formula	symmetry	system	method	remark	result	experiment
CuMoO<sub>4</sub>-III	-	-	GW (G₀W₀@r²SCAN)	not the ground state	calculated largest E<sub>g</sub> near the Fermi energy 2.002 eV; calculated E<sub>gap</sub> (HOMO-LUMO) 2.002 eV	-
PtAg<sub>2</sub>Cu<sub>3</sub>(110) surface	Pmmm, #47	4.4 Å slab	DFT-PBEsol	-	calculated band-gap energy 0.0 eV	-
Ti<sub>4</sub>Ir<sub>7</sub>Si<sub>6</sub>	Im-3m, #229	-	vdW-DF3-opt1	-	density of states within about 0.4 eV of the Fermi energy 0.707 states/eV per atom	-
Hf<sub>3</sub>Se<sub>4</sub>(010) surface	C2/m, #12	8.9 Å slab	hybrid DFT (HSE06)	doubtful: it includes the strain energy of another functional's geometry	E<sub>surf</sub> 0.8 J m-2	-
Cd<sub>4</sub>MnS<sub>5</sub>	I-4, #82	I on the S site (next to 3 Cd and 1 Mn), 1 out of 15	DFT-PBEsol	doubtful: the moment doesn't fit the electron count, so bands are partly filled on this k-mesh	total spin magnetic moment of the cell 14.65 μB; highest spin magnetic moment among all atomic sites 4.084 μB	-
Sc<sub>2</sub>PBi	R3m, #160	neutral P-on-Bi antisite defect, 28-atom simulation cell	N12	-	density of states within about 0.4 eV of the Fermi energy 0.666 states/eV per atom	-
MgLaAgIn(110) surface	F-43m, #216	10.3 Å slab	DFT (r2SCAN)	-	mean nearest-neighbour (NN) spacing 3.033 Å; slab thickness between the outermost nuclei 8.434 Å; minimum interatomic distance 2.985 Å	-
Mg<sub>3</sub>BN<sub>3</sub>(110) surface	P4/mmm, #123	8.7 Å slab	mTASK	-	calculated band-gap energy 2.4 eV	-
Ti3HfCN3	Pm-3m	neutral N interstitial, 32-atom cell	DFT (r2SCAN)	-	maximum change in position of a host atom 0.212 Å	-
W<sub>2</sub>RuCuAl<sub>4</sub>	Pmm2, #25	-	r²SCAN+SOC	-	density of states within about 0.4 eV of the Fermi energy 0.489 states/eV per atom	-
Hf2TaNbGe2	Immm	(001) surface, 14.7 Å film	N12	-	work function φ 3.0 eV	-
beta-CuCNS	R3m, #160	Re on the Cu site, 1 out of 8	LAK	-	calculated largest E<sub>g</sub> near the Fermi energy 0.947 eV; calculated E<sub>gap</sub> (HOMO-LUMO) 0.947 eV	undoped CuCNS (beta, hexagonal (rhombohedral), R3m): band gap 3.6 eV (powder, UV-visible absorption)
RbLiH<sub>2</sub>Cl<sub>4</sub>	I222, #23	-	TASK	doubtful	electron effective mass m* 2.53 m_0	-
MgPb<sub>7</sub>Se<sub>8</sub>	P-1, #2	-	DFT (r2SCAN)	-	calculated largest E<sub>g</sub> near the Fermi energy 0.853 eV; calculated E<sub>gap</sub> (HOMO-LUMO) 0.853 eV	-
LaPdAuSn<sub>2</sub>(010) surface	P2<sub>1</sub>/m, #11	4.6 Å slab	DFT-PBEsol	-	calculated band-gap energy 0.0 eV	-
Mg<sub>4</sub>W<sub>3</sub>TeO<sub>16</sub>	C2, #5	-	BEEF-vdW	doubtful	harmonic mean of the directional hole effective masses 5.149 m_0	-